ordered Sc0.75Ga0.25N [C2/m], at 6 GPa | PBE | volume 11 Å³ per atom
cubic Ag2O | PBE | volume 19 Å³ per atom [experiment: volume = 17.98 Å³/atom (diffraction)]
CaPbF4 [R-3m], -2% biaxial strain in the (0001) plane | PBEsol | volume 15 Å³ per atom
PbSnTe2 [R-3m] | MACE-MPA-0 (machine-learned potential) | volume 34 Å³ per atom
IrPt2NiSi4 [Pm], at 16 GPa | PBE | volume 13 Å³ per atom
fluorite-type Al2Pt [Fm-3m] | PET-OMat-S (machine-learned potential) | volume 18 Å³ per atom [experiment: volume = 17.20 Å³/atom (diffraction)]
ScZnTlC2 [P-4m2] | RPBE | volume 18 Å³ per atom
ordered Hf0.6Zr0.4N [Immm] | PBE | volume 12 Å³ per atom